compound  symmetry  system  theory  remark  result  experimental value
TiCoLi2O4  C2/m  nickel-on-lithium substitution, doped with 25% nickel  DFT-PBE  -  computed width of the largest electronic gap close to E_F 0.233 eV; computed highest occupied to lowest unoccupied eigenvalue gap 0.233 eV  -
In2Ga3AlAs5P  Cm  -  DFT-PBEsol  -  density 5.033 g cm⁻³; ⟨d_NN⟩ 2.457 angstrom; lattice parameter along the a axis 15.14 angstrom; cell parameter along the b axis 4.061 angstrom; c-axis lattice parameter 9.723 angstrom; angle β between the conventional lattice vectors a and c 105.9 °  -
Cs2ClBr  R-3m  -  r2SCAN+SOC  doubtful: it includes the strain energy of another functional's geometry  E_form -2.18 eV/atom  -
CaF2-type cobalt disilicide  -  -  DFT-PBEsol  -  V/N 12.5 Å³ per atom  volume 12.87 Å³/atom (diffraction)
MoW2Si3Ge3  C2  -  HSEsol  -  computed band gap 0.26 eV  -
Bi2Sb2Se3Te3  Cm  neutral vacant tellurium site (site 3 of 3), 30-atom cell, μ_i = μ_i(pure element)  rev-vdW-DF2  doubtful: it includes the strain energy of another functional's geometry  ΔE_f 1.45 eV  -
hexagonal tantalum diboride (11-20) surface  -  4.6 Å slab  rSCAN  -  WF 5.24 eV  TaB2 (P6/mmm): work function 4.09 eV (298 K)
cubic silver oxide (111) surface  Pn-3m  5.4 Å slab  HSE06+D3(BJ)  -  computed minimum vertical band gap 1.635 eV  bulk Ag2O (Pn-3m): band gap 1.2 eV (300 K)
Al3Cu2 (0001) surface  P-3m1  20.2 Å slab  revPBE  -  WF 4.26 eV  -
GeBiSb3Te7  P3m1  neutral Te vacancy (site 1 of 7), 36-atom cell, from the pure elements  PET-OMat-S (machine-learned potential)  doubtful: it includes the strain energy of another functional's geometry  ΔE_f 1.12 eV  -
Al3NAs2  I-4m2  -  revTPSS  doubtful: it includes the strain energy of another functional's geometry  E_form -0.49 eV/atom  -
Al3NPSb (010) surface  Cm  5.4 Å slab  r2SCAN+D3(BJ)  -  E_vac − E_CBM 4.53 eV  -
Ge2SiC3  Cm  neutral vacant carbon site (site 1 of 3), cell size N_atoms = 36  DFT (r2SCAN)  -  maximum host-atom displacement 0.278 angstrom  -
Pt2GeSi (010) surface  P21/m  3.6 Å slab  optB88-vdW  -  mean density of states in a window of roughly ±0.2 eV centred on E_F 0.586 states/eV per atom  -
Ag3NaLi4S4  P-43m  -  SevenNet-0 (machine-learned potential)  -  E_form -0.79 eV/atom  -
InGaCu2O4  P-3m1  neutral vacant indium site, 32-atom cell, μ_i = μ_i(pure element)  PET-OMat-S (machine-learned potential)  -  ΔE_f 5.46 eV  -
Al3CuGd (100) surface  I4mm  8.3 Å slab  DFT-PBEsol  -  ⟨d_NN⟩ 2.546 angstrom; film thickness t from the outermost nuclear positions 6.608 angstrom; minimum atomic pair distance r_min 2.321 angstrom  -
wurtzite indium nitride  -  -  HSEsol  -  computed band gap 0.53 eV  band gap 0.69 eV
TlYGe (010) surface  Cmcm  5.2 Å slab  DFT-PBE  doubtful  mean density of states in a window of roughly ±0.2 eV centred on E_F 0.616 states/eV per atom  -
bismuth bromide  C2/m  sheet, thickness 1 layer  PBE+D3(BJ)  -  E_vac − E_CBM 4.18 eV  -
CrAlMo4N6  R3  -  DFT-PBEsol  -  density 8.122 g cm⁻³; ⟨d_NN⟩ 2.065 angstrom; lattice parameter along the a axis 4.860 angstrom; c-axis lattice parameter 16.39 angstrom; average distance between Cr and its 6 nearest neighbours 2.101 angstrom; average distance between Al and its 6 nearest neighbours 2.045 angstrom  -
bcc potassium (110) surface  -  14.9 Å slab  DFT-PBE  -  E_surf 0.11 J/m^2  K (bcc, Im-3m): mean surface energy 0.149 J/m²
Ni2IrRuPt4Si8  Cm  -  DFT (r2SCAN)  -  computed band gap 0.00 eV  -
NaTl-type ZnLi (111) surface  Fd-3m  7.1 Å slab  DFT (r2SCAN)  doubtful: it includes the strain energy of another functional's geometry  E_surf 0.75 J/m^2  -
Ba2Si3Ge (010) surface  Imm2  9.4 Å slab  DFT-PBEsol  -  WF 2.87 eV  -
V3Mn3Ga2N2  P-4m2  -  DFT-PBE  -  lattice parameter along the a axis 3.877 angstrom; c-axis lattice parameter 7.727 angstrom  -
In3Se2S  Cm  sheet, 1 layer  PBE0@PBE  -  computed band gap 3.07 eV  -
PbSiGe2  R3m  phosphorus-on-germanium substitution (next to 1 Pb and 3 Si), 1 out of 14  DFT-PBE  -  substitution energy E_sub 0.53 eV  -
AlCoFe2 (110) surface  P4/mmm  3.9 Å slab  BLYP  -  WF 3.95 eV  -
face-centered cubic silver  -  -  EAM (force field)  -  V/N 17.1 Å³ per atom  volume 17.05 Å³/atom (293 K, diffraction)
NiZr  -  (010) film, ~15 Å thick, outermost Zr replaced by Ti  DFT-PBEsol  -  mean density of states in a window of roughly ±0.2 eV centred on E_F 1.030 states/eV per atom  -
AlFeCo2 (110) surface  Fm-3m  6.0 Å slab  DFT-PBEsol  -  mean density of states in a window of roughly ±0.2 eV centred on E_F 0.847 states/eV per atom; spin polarization around the Fermi energy -37.72 %; max. atomic spin moment m_s 2.685 μ_B  -